When rhombohedral AlGaB3N5 in R3m ((0001) plane strained biaxially by +1.5%, remaining dimensions unchanged) is calculated with DFT (PBEsol), the strain energy is 6.905 meV/atom and the average in-plane normal stress (+ tensile, − compressive) is 9.121 GPa.
Experiment gives AlRh (Pm-3m) a formation enthalpy of -212.7 kJ/mol, or -1.102 eV/atom (powder, direct synthesis calorimetry). We ran PET-OMat-S (machine-learned potential) on CsCl-type AlRh and found that its E_form is -1.09 eV/atom.
When trigonal ordered GaP0.5As0.5 in P3m1 ((0001) in-plane biaxial strain of +1%) is calculated with DFT (PBEsol), the atomic volume is 21.7 Å³/atom.
When tetragonal ordered Al0.5Ga1.5PN in I4/mmm is calculated with DFT (PBEsol), the atomic volume is 13.0 Å³/atom.